Calculations on potassium metaantimonate [Pm-3m] with r2SCAN+rVV10 yield a density ρ of 5.60 g cm⁻³, an energy of cohesion of 4.19 eV per atom and a N(E<sub>F</sub>) of 0.033 per eV per atom.

With r2SCAN, for the best-conducting or the mean polarisation, we obtain for CaPd<sub>2</sub>Si<sub>2</sub> [I4/mmm] a first plasmon energy E<sub>p</sub> (best-conducting or mean polarisation) of 14.47 eV.

With linear response in PBEsol, we obtain for cubic zirconium monophosphide an electron-phonon coupling constant λ of 0.64.

Calculations on NaGaSe2 [I-42d] with DFT-r2SCAN yield a volume of 26.4 Å^3/atom.

With r2SCAN+rVV10, we obtain for AuAlGeSe4 [I-4] a magnetic moment per atom of 0.00 μB/atom.

Calculations on BaGaSnH [P3m1] with DFT-r2SCAN yield a computed Kane energy parameter of the lowest vertical band-to-band transition of 12.95 eV.

Calculations on Nb<sub>10</sub>O<sub>23</sub>I<sub>4</sub> [Cmm2] with r2SCAN+rVV10, at 0 K, by one route yield a spontaneous polarization of 44.1 μC/cm2.

With r2SCAN+rVV10, from the Fermi surface, we obtain for Cs<sub>4</sub>Ni<sub>6</sub>Sb<sub>3</sub>As<sub>3</sub> [P-6m2] a mean plasma energy ħω_p of 2.40 eV.

With DFT-HSE06, we obtain for SnI2 [Pmma] a computed min. direct gap of 2.02 eV. Experimentally, SnI2 (layered 2H-PbI2 type (1T) monolayer, P-3m1) has a band gap of 2.9 eV (monolayer, film, scanning tunnelling spectroscopy).

With DFT-r2SCAN, we obtain for Nb<sub>4</sub>B<sub>7</sub> [P-6m2] an energy width of the hyperbolic regime of 0.00 eV, a C* of 3, a lightness L* of 79, a red–green coordinate a* of -2, a CIELAB yellow-blue coordinate b* of 3 and a lowest principal plasma energy of 4.41 eV.

Calculations on SrNiGeH [P4/nmm] with DFT-r2SCAN yield a magnetic moment per atom of 0.00 μB/atom.

With DFT-r2SCAN, we obtain for BaInAsS [Cmc2<sub>1</sub>] a density ρ of 4.98 g cm⁻³, an energy above the convex hull of competing phases of 128 meV per atom and an energy of cohesion of 3.84 eV per atom.

Calculations on tin antimonide [P-3m1] (wavelength: 633, thickness: 10) with DFT-r2SCAN yield an average 400–700 nm optical absorption per particle volume for a small spherical nanoparticle in water of 6.1 μm² per μm³, an average 700–1350 nm optical absorption per particle volume for a small spherical nanoparticle in water of 1.3 μm² per μm³ and an average interband ε<sub>2</sub> from 800 to 2500 nm of 113.0.

Calculations on B33 nitinol with DFT-r2SCAN yield an enthalpy of formation of -0.40 eV per atom. When TiNi (B2, Pm-3m) is measured, the formation enthalpy is -67.7 kJ/mol (298.15 K, calorimetry).

With a learned potential, on a structure that the potential relaxed and DFT didn't, we obtain for BiAlO<sub>3</sub> [P-31m] a volume of the MLFF-optimized structure without DFT optimization of 18.26 Å^3/atom, a MLIP formation energy (MLIP-relaxed structure, no DFT relaxation) of -2.279 eV per atom and a machine-learned force field energy above the hull of competing phases (MLFF-optimised geometry, not optimised by DFT) of 72 meV per atom.

Calculations on K<sub>2</sub>ThV<sub>2</sub>O<sub>8</sub> [R-3m] with DFT-r2SCAN yield a magnetic moment per atom of 0.00 μB/atom.

With DFT-r2SCAN, we obtain for CeIrSb [P6<sub>3</sub>mc] an enthalpy of formation of -0.92 eV per atom.

With DFT-r2SCAN, we obtain for NaVO3 [Cc] an enthalpy of formation of -2.44 eV per atom. Experimentally, NaVO3 (monoclinic, C2/c) has a formation enthalpy of -1191.6 kJ/mol (298 K).

Calculations on CaMgPb<sub>2</sub> [Fm-3m] (wavelength: 555, thickness: 10) with PBEsol, for the best-conducting or the mean polarisation (remark: above a zero of ε1 at 2.71 eV that is too damped to count) yield a first plasmon energy E<sub>p</sub> (best-conducting or mean polarisation) of 11.91 eV.

With PET-OMAD, anharmonic (SCPH), on a structure that the potential relaxed and DFT didn't, we obtain for NiAs-type titanium monoantimonide (temperature: 300) a temperature above which the structure is dynamically stable by SCPH with a machine-learning interatomic potential of 1900 K.

With DFT-r2SCAN, we obtain for Li<sub>2</sub>PbGeS<sub>4</sub> [P4<sub>1</sub>22] an enthalpy of formation of -0.77 eV per atom.

With DFT-PBEsol, we obtain for LiSi<sub>8</sub> [P-43m] an enthalpy of formation of 0.04 eV per atom.

With r2SCAN+rVV10, we obtain for Li2SrSiTe4 [I-42m] a frequency of the highest optical mode at q = 0 neglecting LO–TO splitting of 359 cm⁻¹, a frequency of the most intense IR-active mode of 324 cm⁻¹, a ratio of strongest-line to total infrared intensity (I<sub>max</sub>/I<sub>tot</sub>) of 50 %, an I<sub>IR</sub> of the most intense line of 1078 km/mol per formula unit and a total IR intensity per unit volume of 9.09 km/mol per Å³.

Calculations on La6PbBi [Fm-3m] with DFT-r2SCAN yield a volume of 32.8 Å^3/atom.